Simulation summary

## Pt₂TeSeS₂ (P3m1), 2 + 2 superlattice
rev-vdW-DF2 results
theoretical bandgap energy: 0.00 eV

## Nb3Si (Pmmn)
r2SCAN results
atomic volume: 16.7 Å^3/atom
expt.: Nb3Si (Pm-3m): volume 18.79 Å³/atom (diffraction)

## TiTaRuCo₃ (R3m)
r2SCAN+rVV10 results
remark: doubtful: it includes the strain energy of another functional's geometry
enthalpy of formation: -0.11 eV per atom

## Rh2BiSbS2 (P21), 2 + 2 superlattice
PBEsol results
hole effective mass (harmonic mean over directions): 0.357 mₑ